Simulation summary

Bi₂CdSr₂ [Cmc2₁, orthorhombic]
functional: DFT-PBEsol
cell volume per atom: 34.1 A^3/atom

AlCZr₂ [R3m, rhombohedral]
functional: HSE12
cell volume per atom: 17.2 A^3/atom

SrPdCuGe2 [I-4m2], at 12 GPa
functional: DFT-HSE06
cell volume per atom: 17.3 A^3/atom

MgZnCd2TeSe3 [Cm]
functional: DFT-r2SCAN
cell volume per atom: 28.2 A^3/atom

Hf2In2N [R-3m]
functional: r2SCAN+SOC
cell volume per atom: 18.6 A^3/atom

Cl₂Cs₄I₃Tl [P1, triclinic]
functional: DFT-PBEsol
cell volume per atom: 47.8 A^3/atom

Cd₃Se₂Te₃Zn₂ [R3m, rhombohedral], +1.5% isotropic strain within the (0001) plane
functional: DFT-HSE06
cell volume per atom: 30.8 A^3/atom

GaAl3P2As2 [Pmm2], at 3 GPa
functional: PET-MAD-S 1.6 (machine-learned potential)
cell volume per atom: 20.8 A^3/atom

HgZn4S5 [I-4m2]
functional: rev-vdW-DF2
cell volume per atom: 21.3 A^3/atom

AlAs₂B [R3m, rhombohedral], ε_[11̄00] = -3%, uniaxial
functional: CHGNet 0.3.0 (machine-learned potential)
remark: doubtful: it relaxed to a cell whose proportions differ from the given one's by over 8%
cell volume per atom: 17.9 A^3/atom

AgGaMg₂Te₄ [I4̄2m, tetragonal], ε_[001] = +3%, uniaxial
functional: r2SCAN+SOC
cell volume per atom: 32.5 A^3/atom

AlAsGa₆Sb₆ [Imm2, orthorhombic], ε_[100] = -1%, uniaxial
functional: SG4
cell volume per atom: 27.4 A^3/atom

Co₂CuGe₄MnSc₂ [C222, orthorhombic]
functional: DFT-r2SCAN
cell volume per atom: 15.5 A^3/atom

CrPt₄ [I4/m, tetragonal]
functional: HSEsol
remark: not the ground state
cell volume per atom: 14.7 A^3/atom

BLiPt₂ [P3̄m1, trigonal]
functional: DFT-PBEsol
cell volume per atom: 13.3 A^3/atom

PtS₅SeSn₂ [P3m1, trigonal]
functional: r2SCAN+rVV10
cell volume per atom: 22.0 A^3/atom

CsCl-type AlRh, +1% isotropic strain within the (111) plane
functional: DFT-HSE06
cell volume per atom: 13.2 A^3/atom

Se₃Si₂ [R3̄m, rhombohedral]
functional: r2SCAN+rVV10
cell volume per atom: 20.7 A^3/atom

CdO₆SeTi [P312, trigonal]
functional: DFT-HSE06
cell volume per atom: 11.5 A^3/atom

BaPdY₃ [Pm3̄m, cubic]
functional: DFT-PBEsol
cell volume per atom: 33.8 A^3/atom

CrN [P6̄2m, hexagonal]
functional: optB88-vdW
cell volume per atom: 9.0 A^3/atom
observed: CrN (Fm-3m): volume 8.92 Å³/atom (diffraction)

CoPdSi [F4̄3m, cubic]
functional: SOGGA
cell volume per atom: 13.3 A^3/atom

Cu2ZnSnSeSTe2 [Cm]
functional: DFT-r2SCAN
cell volume per atom: 24.9 A^3/atom

Si₂Ta₂V [P4/mbm, tetragonal]
functional: PET-OMAD-S (machine-learned potential)
cell volume per atom: 14.7 A^3/atom